Calculated properties

HSE06 gives tetragonal Ag2ScMg (space group P4/mmm, No. 123) a density of states within about 0.2 eV of the Fermi level of 0.466 states/eV per atom and a mean Fermi velocity of 6.620 10⁵ m/s. LDA gives Ni2Si (space group Fm-3m) (on the lattice of Pd2Si) a density of states within about 0.2 eV of the Fermi level of 0.831 states/eV per atom, a mean Fermi velocity of 4.004 10⁵ m/s and a largest spin moment on one atom of 0.000 μB. PBEsol gives cubic SnCoRu2 (space group F-43m, No. 216) (remark: doubtful) a density of states within about 0.2 eV of the Fermi level of 1.295 states/eV per atom and a spin polarisation near the Fermi level of 0.23 %. LDA gives Ta4Cr2C3 (space group P3m1) (remark: doubtful: the average over energy may be far from the value at the Fermi level itself, and can even change the other way) a density of states within about 0.2 eV of the Fermi level of 0.399 states/eV per atom. MS2 gives orthorhombic Ag3Co3W2 (space group Amm2, No. 38) a density of states within about 0.2 eV of the Fermi level of 0.981 states/eV per atom. Measurements on unstrained Mn2AlB2 (Cmmm) find an ordered moment of 0.71 μB (for Mn, 1.6 K, neutron powder diffraction). HISS predicts that manganese aluminum boride MAB phase (-1% uniaxial strain along [001]) (remark: doubtful: the run may have ended in a false, metastable or unconverged electronic or spin state) has a density of states within about 0.2 eV of the Fermi level of 0.167 states/eV per atom, a spin polarisation near the Fermi level of -14.71 %, a largest spin moment on one atom of 0.943 μB, an energy relative to the unstrained cell of 1.227 meV/atom and a uniaxial stress, positive in tension of -5.558 GPa. When SnCo2Ti (Fm-3m) is measured, the ordered moment is 1.03 μB (for Co, Moment per Co). rSCAN gives L21 SnCo2Ti a density of states within about 0.2 eV of the Fermi level of 0.218 states/eV per atom, a mean Fermi velocity of 4.399 10⁵ m/s, a spin polarisation near the Fermi level of 99.47 % and a largest spin moment on one atom of 1.198 μB. AM05 gives hexagonal Pd2NiLa3Mg3 (space group P-62m, No. 189) (+2% biaxial strain in the (10-10) plane) a density of states within about 0.2 eV of the Fermi level of 0.780 states/eV per atom. PBEsol predicts that tetragonal Ga3NiLa (space group I4mm, No. 107) (+1.5% uniaxial strain along [001]) has a density of states within about 0.2 eV of the Fermi level of 0.506 states/eV per atom, an energy relative to the unstrained cell of 1.161 meV/atom and a uniaxial stress, positive in tension of 1.391 GPa. r²SCAN+rVV10 gives tetragonal SnTe3 (space group P4/nmm, No. 129) (started as P21/m) a density of states within about 0.2 eV of the Fermi level of 0.425 states/eV per atom and an energy relative to the P4/nmm structure of 0.00 meV/atom. HSE06 predicts that AlB2-type zirconium diboride (space group P6/mmm, No. 191) (-3% uniaxial strain along [1-100]) has a density of states within about 0.2 eV of the Fermi level of 0.078 states/eV per atom, an energy relative to the unstrained cell of 17.76 meV/atom and a uniaxial stress, positive in tension of -18.95 GPa. HSEsol gives orthorhombic Al2Cu4NiTi (space group Pmmm, No. 47) (+2% biaxial strain in the (010) plane) a density of states within about 0.2 eV of the Fermi level of 0.420 states/eV per atom. HISS+SOC predicts that orthorhombic Mo3B4 (space group Immm, No. 71) (on the lattice of Cr3B4) has a density of states within about 0.2 eV of the Fermi level of 0.244 states/eV per atom. LDA predicts that Co3PdGe4 (space group C2/m) has a density of states within about 0.2 eV of the Fermi level of 0.652 states/eV per atom. HSE06 gives tetragonal Co3MnLa2P4 (space group P-4m2, No. 115) (on the lattice of La2MnIr3P4) a density of states within about 0.2 eV of the Fermi level of 0.327 states/eV per atom, a spin polarisation near the Fermi level of -33.79 % and a largest spin moment on one atom of 4.220 μB. HSE06 predicts that Ti5Ir (space group P4/mmm) has a density of states within about 0.2 eV of the Fermi level of 0.791 states/eV per atom. r2SCAN gives tetragonal SnNiRu2 (space group P4/mmm, No. 123) a density of states within about 0.2 eV of the Fermi level of 0.691 states/eV per atom, a mean Fermi velocity of 3.477 10⁵ m/s, a shear modulus (Hill average) of 111.6 GPa, a Young's modulus (Hill average) of 288.0 GPa, an elastic constant C11 of 413.8 GPa and an elastic constant C12 of 79.83 GPa. AM05 gives hexagonal Ga6FeGe2 (space group P-62m, No. 189) a density of states within about 0.2 eV of the Fermi level of 0.371 states/eV per atom. r2SCAN gives NaCu2AsSe4 (space group P-42m) a density of states within about 0.2 eV of the Fermi level of 0.395 states/eV per atom. vdW-DF-C09 gives L12 Rh3V (-1.6% biaxial strain in the (001) plane) (remark: doubtful: the average over energy may be far from the value at the Fermi level itself, and can even change the other way) a density of states within about 0.2 eV of the Fermi level of 0.589 states/eV per atom. Experimentally, unstrained Sn2Co3S2 (rhombohedral shandite, R-3m) has an ordered moment of 0.3 μB (for Co, earlier transport measurements as cited). PBEsol gives shandite Sn2Co3S2 (-1.5% biaxial strain in the (10-10) plane) a density of states within about 0.2 eV of the Fermi level of 0.531 states/eV per atom, a spin polarisation near the Fermi level of 21.48 %, a largest spin moment on one atom of 0.334 μB, an energy relative to the unstrained cell of 5.287 meV/atom and a mean in-plane stress, positive in tension of -3.763 GPa. MS-B86bl gives tetragonal Ni5ZrSc4 (space group P4/mmm, No. 123) (+4.5% shear strain between [001] and [100]) a density of states within about 0.2 eV of the Fermi level of 0.776 states/eV per atom. PBEsol predicts that tetragonal Zn2CdNi2Se5 (space group I-4m2, No. 119) has a density of states within about 0.2 eV of the Fermi level of 0.557 states/eV per atom. PBEsol gives MgCo4Ga3 (space group P4/mmm) a density of states within about 0.2 eV of the Fermi level of 0.325 states/eV per atom. vdW-DF2 predicts that tetragonal SnPd6Hf (space group P4/mmm, No. 123) has a density of states within about 0.2 eV of the Fermi level of 0.185 states/eV per atom. r2SCAN predicts that tetragonal Ni4Pt4RuFe (space group P4mm, No. 99) (+1.5% biaxial strain in the (110) plane) has a density of states within about 0.2 eV of the Fermi level of 0.990 states/eV per atom, a spin polarisation near the Fermi level of -42.04 % and a largest spin moment on one atom of 3.134 μB. PBEsol predicts that V5CN4 (space group R-3m) has a density of states within about 0.2 eV of the Fermi level of 0.771 states/eV per atom. PBEsol gives Ca5PdCd4 (space group P4/mmm) (remark: doubtful: the k-mesh, or the interpolation on it, may be too coarse) a density of states within about 0.2 eV of the Fermi level of 0.684 states/eV per atom. PBEsol gives CaAg6Ge2 (space group P4/mmm) (on the lattice of CaAg6Sn2) a density of states within about 0.2 eV of the Fermi level of 0.282 states/eV per atom. TM gives trigonal Zr3Hf2N4 (space group P-3m1, No. 164) (at 12 GPa) (remark: doubtful) a density of states within about 0.2 eV of the Fermi level of 0.420 states/eV per atom. PBEsol predicts that LaNi4Ag (space group F-43m) (on the lattice of LaPt4Ag) has a density of states within about 0.2 eV of the Fermi level of 1.264 states/eV per atom, a spin polarisation near the Fermi level of -51.72 %, an elastic constant C11 of 58.80 GPa, an elastic constant C12 of 27.07 GPa, an elastic constant C44 of -1.05 GPa and a largest spin moment on one atom of 0.382 μB. PBEsol gives SrPtAs2 (space group Cmcm) a density of states within about 0.2 eV of the Fermi level of 0.317 states/eV per atom.